First-principles data

Formula  Space group  Case  Method  Remark  Result  observed
Hf4Al2CN  P-3m1, no. 164  -  r2SCAN  doubtful: it includes the strain energy of another functional's geometry  enthalpy of formation -1.0 eV per atom  -
TiHf2VO8  P2, no. 3  lattice fixed to that of TiHf2NbO8  RPBE  doubtful: the average over energy may be far from the value at the Fermi level itself, and can even change the other way  D(E) averaged from about 0.4 eV below to about 0.4 eV above E_F 0.267 states/eV per atom; electron spin polarization in an energy window around E_F 99.33 %  -
InGaSbI  P3m1  -  PBE  doubtful: it includes the strain energy of another functional's geometry  enthalpy of formation -0.1 eV per atom  -
PbGeZr2O6  P4/mmm, no. 123  -  PBE  -  computed electronic band gap 1.8 eV  -
Cs2GeCl6  Fm-3m  -  GW (G0W0@PBE)  -  computed electronic band gap 4.8 eV  -
wurtzite AlN  P63mc  +1.5% biaxial strain in the (0001) plane  PET-MAD-S 1.6 (machine-learned potential)  -  energy relative to the unstrained structure 6.419 meV/atom; average in-plane stress (σ_xx + σ_yy)/2 (tensile > 0) 6.321 GPa  -
Li2TaNbO6  R-3, no. 148  biaxial ε_∥ = +1.5%, (0001) plane  PBE  -  perpendicular strain ε_⊥ along the (0001) normal -1.038 %  -
Sn2GeSiO6  R3, no. 146  -  PBE  doubtful: it includes the strain energy of another functional's geometry  enthalpy of formation -1.8 eV per atom  -
SbFeS3  R3c, no. 161  -  PBEsol  -  net magnetic moment μ 0.0 μB per atom  -
ferroelectric lithium tantalate  -  under uniaxial strain of -0.8% in the [0001] direction  PET-OMat-S (machine-learned potential)  -  energy relative to the unstrained structure 0.426 meV/atom; applied uniaxial stress (σ > 0 for tension) -1.632 GPa  -
ScInN2  Cmmm  -  PBEsol  -  computed electronic band gap 1.2 eV  -
nickel thiophosphate (NiPS3)  C2/m, no. 12  biaxial ε_∥ = -1%, (001) plane  LDA  -  maximum atom-resolved spin moment 0.937 μ_B  unstrained NiPS3 (C2/m): ordered moment = 1.05 μB (for Ni, by neutron diffraction)